Task: estimate the r2SCAN+rVV10 result for Zr4Sb3 [I-43d].
Answer: energy of formation -0.81 eV per atom

Q: What does r2SCAN+rVV10 give for GaAs [#139]?
A: The volume is 19.6 Å³ per atom.
Experimentally, GaAs (F-43m) has a volume of 22.59 Å³/atom (diffraction).

Q: What does the study of doping limits (r2SCAN+rVV10, against HSE06's band edges) give for In₇Te₁₀ [#155]?
A: The n-type doping limit below the conduction-band bottom is 0.235 eV.

Task: estimate the r2SCAN result for Sr2CoRu3Si4 [P-4m2].
Answer: bulk modulus 83 GPa

Task: estimate the r2SCAN+rVV10 result for Li₁₅Mg₄Ge [#123].
Answer: shear modulus 11 GPa and Young's modulus 28 GPa

Task: estimate the r2SCAN+rVV10 result for Sc₄BSe₃ [#166] (remark: with most of the surface rearranged).
Answer: mean surface energy of the equilibrium shape 0.778 J/m², share of the equilibrium shape on its main form of face 80 %, flatness of the equilibrium shape 1, elongation of the equilibrium shape 1.28, sphericity of the equilibrium shape 0.84 and formation energy of a 5 nm particle -1.347 eV per atom

Task: estimate the r2SCAN result for Y2Si3O3N4 [P21].
Answer: energy of formation -2.36 eV per atom

Task: estimate the r2SCAN+U result for Cu₉Co₃B₈O₂₄ [#1].
Answer: largest atomic moment 2.63 μB, magnetisation 0.00 T and lead of parallel spins over the best other order -12 meV per magnetic atom

Task: estimate the r2SCAN+rVV10 result for the (100) surface of K2PdBr4 [P4/mmm].
Answer: surface energy 0.24 J/m²

Q: What does r2SCAN give for Sc₄HfSiN₄ [#166]?
A: The energy of formation is -1.82 eV per atom.

Q: What does HSE06 give for Ba₃MoN₄ [#61]?
A: The calculated least direct gap is 2.81 eV, the density is 5.44 g/cm³ and the energy above competing phases is -62 meV/atom.

Task: estimate the r2SCAN result for Ca2Ni3Ga5 [Ibam].
Answer: net moment 0.00 μB per atom

Task: estimate the r2SCAN+rVV10 result for cubic TaN (no spin).
Answer: calculated band gap 0.00 eV
In the lab, TaN (NaCl type, Fm-3m) shows a band gap of 0 eV (a metal, no gap).

Q: What does r2SCAN give for the lithium interstitial in Mg₆Zn₇ [#166] (remark: with one Zn atom pushed out of its site)?
A: The voltage for one added Li atom is -0.99 V and the volume that one added Li atom takes up is 29.1 Å³.

Task: estimate the r2SCAN+U result for MnVO4 [Cmcm].
Answer: density 3.92 g/cm³ and energy above competing phases 19 meV/atom

Task: estimate the r2SCAN result for Zr6CoAs2 [P-62m].
Answer: net moment 0.00 μB per atom